Computed values

- AlIn3P4 (space group Cm): PBEsol calculated band-gap energy 1.07 eV [measured: AlIn3P4 (alloy, P63mc): band gap = 2.05 eV (nanostructure, 300 K, cathodoluminescence)]
- orthorhombic Pb2ZrSnO6 (space group Pmm2, No. 25), ε_biax = -0.5% in the (001) plane: HSE06@PBE calculated band-gap energy 3.49 eV
- tetragonal CaCdBe6S8 (space group P-42m, No. 111): r2SCAN calculated band-gap energy 3.41 eV
- YGa3Al2N6 (space group P3m1): HSE06+D3(BJ)-ATM calculated band-gap energy 3.24 eV
- cubic SrTiO3 (space group Pm-3m, No. 221), lattice fixed to that of BaTiO3: HSE06 calculated band-gap energy 3.10 eV [measured: unstrained SrTiO3 (Pm-3m): band gap = 3.2 eV (powder, photoelectrochemical photocurrent spectrum)]
- tetragonal Cs6CdZnBr10 (space group I-42m, No. 121), ε_biax = +2% in the (001) plane: PBE+D3 calculated band-gap energy 3.26 eV
- HfNb2CN2 (space group P3m1), +3% biaxial strain in the (0001) plane: PBE calculated band-gap energy 0.00 eV
- trigonal Al4Se3S (space group P3m1, No. 156), lattice fixed to that of Ga4Se3S: GW (G₀W₀@PBE) calculated band-gap energy 1.82 eV
- orthorhombic TiCu (space group Pmma, No. 51): PBEsol calculated band-gap energy 0.00 eV
- rhombohedral Ge3Si (space group R3m, No. 160), ε_biax = -0.75% in the (0001) plane: PBE0@PBE calculated band-gap energy 1.49 eV
- monoclinic Cu2BiSbO4 (space group P21/m, No. 11): PBE+D3(BJ) calculated band-gap energy 0.54 eV
- rhombohedral SnSb2Te4 (space group R-3m, No. 166): HSEsol calculated band-gap energy 0.25 eV